{"formula": "tetragonal BaAl4", "sg": "#139", "xc": "DFT-PBEsol", "average DOS within approximately ±0.2 eV of the Fermi level [states/eV per atom]": 0.269}
{"formula": "Ga2Te3", "sg": "R-3m", "xc": "vdW-DF-C09", "average DOS within approximately ±0.2 eV of the Fermi level [states/eV per atom]": 0.335}
{"formula": "B2 AgF", "case": "(001) in-plane biaxial strain of -2%", "xc": "DFT-PBEsol", "remark": "doubtful", "average DOS within approximately ±0.2 eV of the Fermi level [states/eV per atom]": 0.147}
{"formula": "B1 InN", "case": "uniaxial strain ∥ [001]: -0.8%", "xc": "DFT-PBE", "remark": "doubtful", "average DOS within approximately ±0.2 eV of the Fermi level [states/eV per atom]": 0.015}
{"formula": "α-SnO", "case": "(001) in-plane biaxial strain of -1.5%", "xc": "r²SCAN+rVV10", "average DOS within approximately ±0.2 eV of the Fermi level [states/eV per atom]": 0.054, "energy difference ΔE with respect to the unstrained lattice [meV per atom]": 4.971, "mean in-plane stress σ∥ (positive = tensile) [GPa]": -3.089}
{"formula": "C40 VSi2", "sg": "P6422", "xc": "DFT-PBEsol", "average DOS within approximately ±0.2 eV of the Fermi level [states/eV per atom]": 0.581}
{"formula": "Zr2PtNiSi4", "sg": "Pm", "case": "-2% biaxial strain in the (001) plane", "xc": "DFT (r2SCAN)", "average DOS within approximately ±0.2 eV of the Fermi level [states/eV per atom]": 0.242}
{"formula": "monoclinic TaIr2NiSi4", "sg": "#6", "xc": "DFT-PBE", "average DOS within approximately ±0.2 eV of the Fermi level [states/eV per atom]": 0.426}
{"formula": "cubic AgAl", "sg": "#227", "xc": "DFT-PBEsol", "average DOS within approximately ±0.2 eV of the Fermi level [states/eV per atom]": 0.453, "mean magnitude of the group velocity on the Fermi surface [10⁵ m/s]": 8.995}
{"formula": "MoReSe4", "sg": "P-6m2", "xc": "DFT (LDA)", "average DOS within approximately ±0.2 eV of the Fermi level [states/eV per atom]": 0.562}
{"formula": "trigonal InBSb2", "sg": "#156", "xc": "LAK", "average DOS within approximately ±0.2 eV of the Fermi level [states/eV per atom]": 0.203, "mean magnitude of the group velocity on the Fermi surface [10⁵ m/s]": 4.688}
{"formula": "L21 MnPd2Sb", "case": "uniaxial strain ∥ [001]: -0.8%", "xc": "r²SCAN+rVV10", "average DOS within approximately ±0.2 eV of the Fermi level [states/eV per atom]": 0.333, "mean magnitude of the group velocity on the Fermi surface [10⁵ m/s]": 6.602, "spin polarization ratio near the Fermi energy [%]": -6.15, "largest single-site spin moment (m_max) [Bohr magnetons]": 4.182, "observed": "unstrained MnPd2Sb (Fm-3m): ordered moment 4.4 μB (for Mn, magnetic and neutron diffraction study)"}
{"formula": "trigonal SiC", "sg": "#156", "xc": "DFT-PBE", "average DOS within approximately ±0.2 eV of the Fermi level [states/eV per atom]": 0.224}
{"formula": "Ti2GaC MAX phase", "sg": "P63/mmc", "xc": "DFT-PBEsol", "average DOS within approximately ±0.2 eV of the Fermi level [states/eV per atom]": 0.332}
{"formula": "TlGaBi2", "sg": "P4/mmm", "case": "at 6 GPa", "xc": "revPBE", "remark": "doubtful", "average DOS within approximately ±0.2 eV of the Fermi level [states/eV per atom]": 0.414}
{"formula": "cubic LuYCo4", "sg": "#216", "case": "spin polarisation off", "xc": "DFT-PBEsol", "average DOS within approximately ±0.2 eV of the Fermi level [states/eV per atom]": 1.352}